First-principles data

## MgCd2Hg2Se5 (I-4m2)
revM11 results
remark: doubtful: the k-mesh, or the interpolation on it, may be too coarse
calculated energy band gap: 6.20 eV

## Zn2HgTe3 (P1)
EV93 results
conduction-band effective mass: 0.07 m_e

## Pd2CuAl (P4/mmm)
vdW-DF-C09 results
density of states within about 0.2 eV of the Fermi energy: 0.190 states/eV per atom
average electron speed at the Fermi level: 6.705 10⁵ m/s

## cubic antiperovskite Ca3GeO (Pm-3m), under an applied pressure of 4 GPa
DFT-PBEsol results
remark: doubtful: two programs disagree under PBEsol
extinction coefficient k at 193 nm: 1.415

## stannite Cu2HgSnTe4, (100) biaxial strain, ε = +1.5%
optPBE-vdW results
average volume per atom: 32.2 Å^3/atom

## Au7Ag2In2 (C2/m)
WC results
density of states within about 0.4 eV of the Fermi energy: 0.301 states/eV per atom

## TlPbGeO3F (P-6m2)
DFT-r2SCAN results
conduction-band effective mass: 1.23 m_e

## Y3MnAl3Si2 (P-62m)
optPBE-vdW results
density of states within about 0.2 eV of the Fermi energy: 0.568 states/eV per atom
DOS spin polarization near EF: -54.49 %
maximum spin magnetic moment on a single atom: 2.088 μ_B

## Cu2Cr3NbS8 (R-3m)
DFT (LDA) results
density of states within about 0.4 eV of the Fermi energy: 0.427 states/eV per atom
DOS spin polarization near EF: 29.96 %
maximum spin magnetic moment on a single atom: 2.685 μ_B

## CdI2-type HfS2
DFT (LDA) results
conduction-band effective mass: 0.56 m_e

## ZrSc2Pt3Hg3 (Amm2)
PET-OMAD-S (machine-learned potential) results
Hill-averaged shear modulus GH: 33.88 GPa
Hill-averaged Young's modulus: 93.30 GPa
Hill-averaged Poisson ratio: 0.377
polycrystalline P-wave velocity: 3.560 km s⁻¹
isotropic aggregate VS: 1.581 km s⁻¹
Debye temperature ΘD from the average sound velocity: 200.4 K

## Sr2Rh4NiSn3 (P-4m2)
MACE-MPA-0 (machine-learned potential) results
Hill-averaged shear modulus GH: 18.94 GPa
Hill-averaged Young's modulus: 52.61 GPa
elastic constant C11: 102.3 GPa
elastic constant C12: 50.47 GPa
elastic constant C13: 77.39 GPa
elastic constant C33: 120.9 GPa

## C12H8N2O4 (P-1)
r2SCAN+D3(BJ) results
average volume per atom: 9.2 Å^3/atom
experimental value: volume = 9.78 Å³/atom (298 K, diffraction)

## moissanite-6H (SiC), initial space group P63mc, form 1
MS-B86bl results
relative total energy (R3m phase taken as zero): -0.32 meV/atom

## Ga2CrTeO8 (Cmmm), (001) biaxial strain, ε = +1.2%
PBEsol+DMFT results
largest local d moment surviving at long times in the paramagnet: 2.039 μ_B
max. instantaneous d moment: 2.371 μ_B

## anti-B-sesquioxide-type Mg3N2
DFT-r2SCAN results
remark: doubtful
mh* (harmonic average over directions): 0.597 m_e